We ran Meep, on r2SCAN+rVV10 with the gap of HSE06 on Bi$_2$MgTe$_4$ in R$\bar{3}$m and found that its wire-grid extinction ratio at 193 nm is 12.7 dB and its wire-grid transmittance at 193 nm is 24 %.
When HfV$_2$O$_6$ in Pbcn is calculated with r2SCAN+U, the density is 6.81 g/cm³ and the energy above competing phases is 18 meV/atom.
We ran DFT-PBEsol on CaRhBi$_2$ in P4/nmm and found that its density is 9.46 g/cm³, its energy above competing phases is 16 meV/atom and its states at Fermi level is 0.76 per eV per atom.
When YInTe$_3$ in Ama2 is calculated with r2SCAN+rVV10, the energy of formation is -1.0 eV/atom.
We ran r2SCAN+rVV10 on coesite (SiO2) in C2/c and found that its energy of formation is -3.0 eV/atom. Experiment gives it a formation enthalpy of -907.7 kJ/mol (298.15 K, lead borate solution calorimetry against quartz).
When the Mg$_2$InSn$_3$ (061) surface in Cmmm is calculated with DFT (r2SCAN) (remark: perhaps lowered by a distortion), the surface energy is 0.4 J/m2.
When CuMg3O4 in I4/mmm is calculated with DFT (r2SCAN) (remark: the magnetic order is undecided), the largest atomic moment is 0.65 μB, the magnetisation is 0.16 T and the lead of parallel spins over the best other order is 1 meV per magnetic atom.
When hafnium carbodiimide (Hf(CN$_2$)$_2$) in Pbcn is calculated with DFT (r2SCAN), the lattice thermal conductivity in its best direction at 300 K by the Boltzmann equation in r2SCAN is 2.77 W/(m K).
We ran r2SCAN+U on Li$_5$Mn$_6$O$_{12}$ in P1 and found that its volume is 10 Å³/atom.
We ran r2SCAN+rVV10 on the In$_2$SnSe (110) surface in I$\bar{4}$2d and found that its ionization energy is 4.7 eV.
We ran harmonic phonons in HSE06 (as a correction to r2SCAN's) on corundum-type Mg$_4$Ta$_2$O$_9$ and found that its mean phonon frequency by HSE06 is 391 cm⁻¹, its zero-point energy by HSE06 is 72.7 meV per atom, its lowest phonon among the waves that double the cell (negative if imaginary) by HSE06 is 41 cm⁻¹, its top of the phonon spectrum by HSE06 is 830 cm⁻¹, its root-mean-square displacement of O along one axis at 0 K by HSE06 is 0.0523 Å and its mean force constant of O by HSE06 is 238 N/m.
We ran hybrid DFT (HSE06) on MgScAlO$_4$ in P2/m and found that its theoretical least direct gap is 5.93 eV.
When the GdRu$_2$Al$_{10}$ (110) surface in Cmcm is calculated with DFT (r2SCAN), the surface energy is 1.6 J/m2.
We ran DFT (r2SCAN) on Cd4Ge2O7(O3) in Imm2 and found that its lattice thermal conductivity along a at 300 K by the Boltzmann equation in r2SCAN is 1.04 W/(m K), its lattice thermal conductivity along b at 300 K by the Boltzmann equation in r2SCAN is 1.03 W/(m K), its lattice thermal conductivity along c at 300 K by the Boltzmann equation in r2SCAN is 1.22 W/(m K), its free path beyond which half of the heat is carried at 300 K by the Boltzmann equation in r2SCAN is 20.9 nm, its mean lattice thermal conductivity with one isotope of each element at 300 K by the Boltzmann equation in r2SCAN is 1.10 W/(m K) and its share of the heat-carrying phonons' scattering that is by four-phonon collisions at 300 K by the Boltzmann equation in r2SCAN is 35.8 %.
We ran DFT (r2SCAN) on Mn$_5$B$_3$ in I4/mcm and found that its ratio of the second-greatest to the greatest of the three principal plasma energies is 0.77, its share of sunlight that a flat surface absorbs is 41 %, its transmittance of daylight through a film 200 nm thick is 0.00 %, its plasmonic quality −ε1/ε2 at 555 nm is 0.09, its reflectance at 555 nm is 58 % and its contrast of the reflectance between polarisations at 555 nm is 2 points.
We ran r2SCAN+rVV10 on Hg$_2$ZnTe$_2$S in Cmc2$_1$ and found that its theoretical band gap is 0.3 eV.
We ran DFT (r2SCAN) on Mg$_2$IrSn in F$\bar{4}$3m and found that its energy of formation is -0.3 eV/atom.
When CuCd$_2$InS$_4$ in I$\bar{4}$2m is calculated with DFT (r2SCAN), the density is 4.75 g/cm³, the energy above competing phases is 11 meV/atom and the cohesive energy is 3.25 eV/atom.
We ran HSE06, on the structure from r2SCAN, of the electrons alone, at long wavelengths on CdAl$_4$As$_4$S in P1 and found that its birefringence in HSE06 is 0.054 and its refractive index in HSE06 is 2.784.
We ran r2SCAN+rVV10 on Sr$_2$OTe in P4/nmm and found that its energy of formation is -2.5 eV/atom.
We ran the Boltzmann equation for a metal (on r2SCAN's electron-phonon coupling, with PBEsol's spin-orbit correction) on Sr$_2$Ir$_2$Sn in Immm (spin-orbit: if heavy) and found that its phonon-limited resistivity at 300 K is 47.83 μΩ cm, its phonon-limited resistivity at 300 K along the best direction in r2SCAN, with any correction for spin-orbit coupling is 30.86 μΩ cm, its ratio of the highest to the lowest resistivity by direction in r2SCAN, with any correction for spin-orbit coupling is 5.14, its mean free path of electrons at 300 K in r2SCAN, with any correction for spin-orbit coupling is 5.1 nm, its Drude lifetime of the electrons at 300 K in r2SCAN, with any correction for spin-orbit coupling is 9.8 fs and its resistivity at 300 K of a square wire 8 nm wide in r2SCAN, with any correction for spin-orbit coupling is 47.2 μΩ cm.
When BaSb2O(BO3)2 in P63/m is calculated with r2SCAN+rVV10, the density is 5.19 g/cm³, the energy above competing phases is 80 meV/atom and the cohesive energy is 5.62 eV/atom.
We ran DFT (r2SCAN) on the (11-1) surface of Ca4Rh3 in C2/c and found that its surface energy is 0.8 J/m2.
When the (110) surface of MoB in I41/amd is calculated with DFT (r2SCAN), the surface energy is 2.8 J/m2.
We ran DFT (r2SCAN) on LaHfRh in P4/nmm and found that its energy of formation is -0.7 eV/atom.
We ran DFT (r2SCAN) on Ba3Lu2In2O9 in R32 (remark: without LO-TO splitting) and found that its top optical phonon is 692 cm-1.
We ran G0W0 with spin-orbit coupling on Li$_2$Ga$_7$ in Cm and found that its theoretical band gap is 0.3 eV.
We ran DFT (r2SCAN) on RuBe2 in P63/mmc and found that its density is 6.97 g/cm³, its energy above competing phases is 91 meV/atom, its cohesive energy is 4.97 eV/atom and its states at Fermi level is 0.61 per eV per atom.
We ran DFT (r2SCAN) on TaV$_2$C in I4/mmm and found that its shear modulus is 142 GPa and its Young's modulus is 359 GPa.
When zinc-blende ZnSe in F-43m is calculated with a model fitted to full electron-phonon transport (PBEsol, on bands fitted to HSE06's), the best power factor with electrons, as a mean over directions, by a model fitted to full matrix elements is 5.3 μW/(cm K²).
When TiTa$_8$ in I4/mmm is calculated with DFT-PBEsol, the density is 15.77 g/cm³, the energy above competing phases is 23 meV/atom and the states at Fermi level is 1.50 per eV per atom.
When Mg$_3$Ir$_2$P$_2$ in Cmcm is calculated with DFT (r2SCAN), the volume is 16 Å³/atom.